- Nb2AlC MAX phase (P63/mmc): GGA-PBEsol phonon contribution to the basal-plane electrical resistivity at 300 K 12.04 μΩ-cm, phonon-limited resistivity along the c axis at 300 K 56.40 μΩ-cm, total EPC strength λ 0.357, electronic MFP λ_e (T = 300 K) 8.883 nm [measured: resistivity 29.4 μΩ cm (ceramic), resistivity 29 μΩ cm (300 K)]
- NbTaMo (I4mm): GGA-PBEsol phonon contribution to the basal-plane electrical resistivity at 300 K 8.217 μΩ-cm, phonon-limited resistivity along the c axis at 300 K 12.62 μΩ-cm, total EPC strength λ 0.490, electronic MFP λ_e (T = 300 K) 7.880 nm
- γ′-TaCo3, -1% uniaxial strain along [001]: GGA-PBEsol phonon contribution to the basal-plane electrical resistivity at 300 K 11.47 μΩ-cm, phonon-limited resistivity along the c axis at 300 K 11.56 μΩ-cm, total EPC strength λ 0.179, electronic MFP λ_e (T = 300 K) 9.791 nm
- Mo2 Pt1 Rh1 (#99), on the lattice of Ru2RhPt: GGA-PBEsol phonon contribution to the basal-plane electrical resistivity at 300 K 7.801 μΩ-cm, phonon-limited resistivity along the c axis at 300 K 16.56 μΩ-cm, total EPC strength λ 0.357, electronic MFP λ_e (T = 300 K) 11.10 nm
- kotulskite (PdTe) (#194), -3.6% uniaxial strain along [0001], other dimensions held: GGA-PBEsol phonon contribution to the basal-plane electrical resistivity at 300 K 21.54 μΩ-cm, phonon-limited resistivity along the c axis at 300 K 14.89 μΩ-cm, total EPC strength λ 0.632, electronic MFP λ_e (T = 300 K) 5.888 nm [measured: unstrained PdTe (NiAs-type hexagonal, P63/mmc): resistivity 61.7 μΩ cm (single crystal, 300 K, four-probe resistivity); unstrained PdTe (P63/mmc): electron–phonon coupling constant 0.7 (polycrystal, by McMillan's formula, McMillan formula from Tc and a Debye temperature of 200 K)]
- C2 Ta1 Ti1 (#123): r2SCAN meta-GGA phonon contribution to the basal-plane electrical resistivity at 300 K 15.64 μΩ-cm, phonon-limited resistivity along the c axis at 300 K 14.58 μΩ-cm, total EPC strength λ 0.528, electronic MFP λ_e (T = 300 K) 6.430 nm
- rocksalt TiC, +2.4% biaxial strain in the (001) plane, other dimensions held: GGA-PBEsol phonon contribution to the basal-plane electrical resistivity at 300 K 16.03 μΩ-cm, phonon-limited resistivity along the c axis at 300 K 14.84 μΩ-cm, total EPC strength λ 0.225, electronic MFP λ_e (T = 300 K) 17.73 nm [measured: unstrained TiC (Fm-3m): resistivity 60 μΩ cm (298 K); unstrained TiC (cubic, Fm-3m): resistivity 52.5 μΩ cm]
- Ge1 Mo1 Si1 (#129): GGA-PBEsol (remark: doubtful) phonon contribution to the basal-plane electrical resistivity at 300 K 20.81 μΩ-cm, phonon-limited resistivity along the c axis at 300 K 15.07 μΩ-cm, total EPC strength λ 0.096, electronic MFP λ_e (T = 300 K) 29.78 nm
- C1 Y2 (#166), -2% biaxial strain in the (0001) plane: GGA-PBEsol phonon contribution to the basal-plane electrical resistivity at 300 K 33.07 μΩ-cm, phonon-limited resistivity along the c axis at 300 K 82.25 μΩ-cm, total EPC strength λ 0.290, electronic MFP λ_e (T = 300 K) 4.821 nm [measured: unstrained C1 Y2 (R-3m): resistivity 446 μΩ cm (293 K), resistivity 217 μΩ cm (polycrystal, 300 K)]
- Au1 In2 (#225), -1% uniaxial strain along [001]: GGA-PBEsol phonon contribution to the basal-plane electrical resistivity at 300 K 7.651 μΩ-cm, phonon-limited resistivity along the c axis at 300 K 7.910 μΩ-cm, total EPC strength λ 0.391, electronic MFP λ_e (T = 300 K) 15.37 nm [measured: unstrained Au1 In2 (Fm-3m): resistivity 6.3 μΩ cm (273 K), resistivity 8 μΩ cm (295 K, quoted from Jan et al.)]
- L12 TiPd3, +0.8% uniaxial strain along [001]: GGA-PBEsol phonon contribution to the basal-plane electrical resistivity at 300 K 12.15 μΩ-cm, phonon-limited resistivity along the c axis at 300 K 11.48 μΩ-cm, total EPC strength λ 0.068, electronic MFP λ_e (T = 300 K) 43.15 nm
- Mo1 Ru1 (#166), on the lattice of RuNi: GGA-PBEsol phonon contribution to the basal-plane electrical resistivity at 300 K 5.864 μΩ-cm, phonon-limited resistivity along the c axis at 300 K 9.028 μΩ-cm, total EPC strength λ 0.746, electronic MFP λ_e (T = 300 K) 6.847 nm